When a 2D sheet of CdCl2 (180°-twisted bilayer, Cl-on-Cl stacking) is calculated with HSE03, the IP is 8.8 eV. We ran DFT (PBE) on HfZrCN [P3m1, trigonal] (3/3 superlattice) and found that its N(E) within ~0.4 eV of EF is 0.243 states/eV per atom. We ran SCAN on a sheet of TaSe2 (two layers, turned 180°, Se over Ta) and found that its calculated energy gap is 0.0 eV. When Co3Ni3N2 [P321, trigonal] (1/1 superlattice) is calculated with DFT (PBEsol), the N(E) within ~0.4 eV of EF is 1.036 states/eV per atom, the spin polarization around the Fermi energy is -22.39 % and the largest atomic spin magnetic moment is 0.603 Bohr magnetons. We ran r2SCAN+D3(BJ) on a 2D sheet of TaS2 (bilayer, parallel stacking, S over S) and found that its N(E) within ~0.2 eV of EF is 0.514 states/eV per atom and its bilayer binding energy is 0.296 J/m2. When a 2D sheet of HgGeSe2 (bilayer, 180° twist, Se above a hollow site) is calculated with DFT (PBEsol), the N(E) within ~0.2 eV of EF is 0.197 states/eV per atom. When ScAlB2N4 [P3m1] (1 + 1 superlattice) is calculated with r2SCAN meta-GGA, the CBM effective mass is 1.24 m_e. When SnSi3 [Pmn2_1, orthorhombic] is calculated with DFT (PBE), the cell volume per atom is 24 Å³ per atom. We ran LAK on CsLuSeS [P2/m] (1 + 1 superlattice) and found that its cell volume per atom is 31 Å³ per atom. When TiMo2RuC2 [Imm2, orthorhombic] is calculated with revPBE (remark: doubtful: it includes the strain energy of another functional's geometry), the formation energy per atom is -0.2 eV atom⁻¹. When MnFeCo2Pt2Ni2 [Pmmm, orthorhombic] (1/1 superlattice) is calculated with PET-OMat-S (machine-learned potential), the formation energy per atom is -0.2 eV atom⁻¹. We ran DFT-LDA on SnSiO4 [F-43m, cubic] (remark: doubtful) and found that its hole eff. mass (directional harmonic avg.) is 2.176 m_e. We ran PET-OMAD-S (machine-learned potential) on Ti2MoWCN [Imm2, orthorhombic] (1/1 superlattice) and found that its bulk modulus B is 209 GPa. When Cs2Cd2Br3Cl3 [R-3m, rhombohedral] (1/1 superlattice) is calculated with r2SCAN meta-GGA, the hole eff. mass (directional harmonic avg.) is 0.716 m_e. We ran r2SCAN meta-GGA on cubic LaAlO3 (remark: doubtful) and found that its hole eff. mass (directional harmonic avg.) is 0.903 m_e. We ran MACE-MPA-0 (machine-learned potential) on Ir and found that its cell volume per atom is 14 Å³ per atom. Measurements on it find a volume of 14.15 Å³/atom (diffraction). When Zn2Cd2S2TeSe [P-42_1m, tetragonal] (2/2 superlattice) is calculated with PET-OMAD-S (machine-learned potential), the cell volume per atom is 25 Å³ per atom. We ran HSE06@PBE on a 2D sheet of MoSe2 (180°-twisted bilayer, Se-on-Se stacking) and found that its calculated direct band gap is 2.180 eV. When ZrHfO4 [Cmmm, orthorhombic] is calculated with SevenNet-l3i5 (machine-learned potential), the cell volume per atom is 13 Å³ per atom. We ran DFT-LDA on Li6O2BrCl [P4/mmm, tetragonal] (2/2 superlattice) (remark: doubtful: it includes the strain energy of another functional's geometry) and found that its formation energy per atom is -2.0 eV atom⁻¹. When SnPbSSe [P3m1, trigonal] (2/2 superlattice) is calculated with PET-MAD-S 1.6 (machine-learned potential), the cell volume per atom is 28 Å³ per atom. We ran DFT (PBE) on LaYH2O4 [P-1, triclinic] (2/2 superlattice) and found that its cell volume per atom is 12 Å³ per atom. When a sheet of In2SeS (two layers, parallel, Se over S) is calculated with PBE+D3(BJ), the cell length a is 3.933 Å, the mean nearest-neighbour distance is 2.593 Å, the geometric thickness (center to center of the outermost atoms) is 14.22 Å and the center-to-center interlayer distance is 8.937 Å. We ran PBE+D3(BJ) on a 2D sheet of InTe (bilayer, 180° twist, Te above a hollow site) and found that its bilayer binding energy is 0.313 J/m2.